{"formula": "Mo5Os4Ir15", "sg": "P-3m1", "xc": "DFT (r2SCAN)", "mean atomic volume [A^3/atom]": 14.3}
{"formula": "Ba2ZnO3", "sg": "C2/c", "xc": "DFT (r2SCAN)", "mean atomic volume [A^3/atom]": 17.4, "experimental value": "volume 17.36 Å³/atom (diffraction)"}
{"formula": "K8Ta7MoO23N", "sg": "P4mm", "xc": "r2SCANh", "mean atomic volume [A^3/atom]": 12.7}
{"formula": "Sn3Ta5O15", "sg": "Pc", "xc": "DFT (r2SCAN)", "mean atomic volume [A^3/atom]": 14.0}
{"formula": "Pb7EuTh8Cl48", "sg": "P-3", "xc": "r2SCAN+rVV10", "mean atomic volume [A^3/atom]": 31.1}
{"formula": "GaAl3O6", "sg": "R3", "xc": "HSEsol", "mean atomic volume [A^3/atom]": 8.6}
{"formula": "zinc metagermanate ilmenite", "xc": "r2SCAN+rVV10", "mean atomic volume [A^3/atom]": 9.8}
{"formula": "Ti5Os4", "sg": "R-3", "xc": "DFT (r2SCAN)", "mean atomic volume [A^3/atom]": 14.8}
{"formula": "La3TaS7", "sg": "P63mc", "xc": "DFT (r2SCAN)", "mean atomic volume [A^3/atom]": 25.3}
{"formula": "Ir3PdSb4", "sg": "P63/mmc", "xc": "DFT (r2SCAN)", "mean atomic volume [A^3/atom]": 19.8}
{"formula": "LaOsIrB2", "sg": "Fdd2", "xc": "DFT (r2SCAN)", "mean atomic volume [A^3/atom]": 15.4}
{"formula": "MgSe", "sg": "P63/mmc", "xc": "r2SCAN+rVV10", "mean atomic volume [A^3/atom]": 24.3}
{"formula": "WRh", "sg": "Pmma", "xc": "DFT (r2SCAN)", "mean atomic volume [A^3/atom]": 14.6}
{"formula": "Ca2WTeO8", "sg": "P2/c", "xc": "DFT (r2SCAN)", "mean atomic volume [A^3/atom]": 13.1}
{"formula": "KAlTe2", "sg": "R3", "xc": "r2SCAN+rVV10", "mean atomic volume [A^3/atom]": 40.8}
{"formula": "PrClF2", "sg": "P21/m", "xc": "r2SCAN+rVV10", "mean atomic volume [A^3/atom]": 17.8}
{"formula": "LiMg2InS4", "sg": "P4/mmm", "xc": "DFT (r2SCAN)", "mean atomic volume [A^3/atom]": 18.0}
{"formula": "Cs2Ga(NH2)F4", "sg": "P21", "xc": "hybrid DFT (HSE06)", "mean atomic volume [A^3/atom]": 17.8}
{"formula": "LiTiSiO4", "sg": "Pnma", "xc": "hybrid DFT (HSE06)", "mean atomic volume [A^3/atom]": 10.2}
{"formula": "Rb2PbBr4", "sg": "Pbca", "xc": "r2SCAN+rVV10", "mean atomic volume [A^3/atom]": 39.0}
{"formula": "Ni2Cd3Si", "sg": "Fd-3m", "xc": "DFT (r2SCAN)", "mean atomic volume [A^3/atom]": 15.1}
{"formula": "TlBa2IrNb2O9", "sg": "R-3m", "xc": "DFT (r2SCAN)", "mean atomic volume [A^3/atom]": 14.7}
{"formula": "ScInSe2", "sg": "R-3m", "xc": "r2SCAN+rVV10", "mean atomic volume [A^3/atom]": 25.1}
{"formula": "Ta3V2Si3C", "sg": "P63/mcm", "xc": "DFT (r2SCAN)", "mean atomic volume [A^3/atom]": 13.3}
{"formula": "SrCa3GeSi", "sg": "Pmn21", "xc": "hybrid DFT (HSE06)", "mean atomic volume [A^3/atom]": 29.3}
{"formula": "ilmenite-type lithium metaarsenate", "xc": "r2SCAN+rVV10", "mean atomic volume [A^3/atom]": 9.3, "experimental value": "volume 9.48 Å³/atom (diffraction)"}
{"formula": "ThPt2In", "sg": "P63/mmc", "xc": "DFT (r2SCAN)", "mean atomic volume [A^3/atom]": 21.5}
{"formula": "Li2CdAl4Te8", "sg": "C2", "xc": "r2SCAN+rVV10", "mean atomic volume [A^3/atom]": 31.0}
{"formula": "Sb2SiO5", "sg": "P21/c", "xc": "DFT (r2SCAN)", "mean atomic volume [A^3/atom]": 17.5}
{"formula": "Sr2Ca2Cu(PO4)3", "sg": "I-4", "xc": "DFT (r2SCAN)", "mean atomic volume [A^3/atom]": 13.7}
{"formula": "SnNb7S16", "sg": "Pmma", "xc": "r2SCAN+rVV10", "mean atomic volume [A^3/atom]": 20.0}
{"formula": "PrNb2Al20", "sg": "Fd-3m", "xc": "DFT (r2SCAN)", "mean atomic volume [A^3/atom]": 17.3}